[PBEsol] InZn2Y2 (P4/mbm): volume = 21.9 A^3/atom
[r²SCAN] In6ScCa (P4/mmm): volume = 24.1 A^3/atom
[PBEsol] 1T-PdSe2, uniaxially strained by -1% along [1-100]: volume = 19.1 A^3/atom; vs lab value: unstrained PdSe2 (Pbca): volume 21.20 Å³/atom (diffraction)
[PBEsol] HfSe (Cmcm): volume = 18.6 A^3/atom
[r²SCAN] ZrNaPO5 (C2/c), +3.6% equibiaxial strain in (001): volume = 13.4 A^3/atom
[PBEsol] NiMoW2 (Fm-3m): volume = 14.4 A^3/atom
[PBEsol] CuS (F-43m): volume = 16.8 A^3/atom; vs lab value: CuS (P63/mmc): volume 17.01 Å³/atom (diffraction)
[r2SCAN+SOC] ScAlSi2 (P-3m1): volume = 17.8 A^3/atom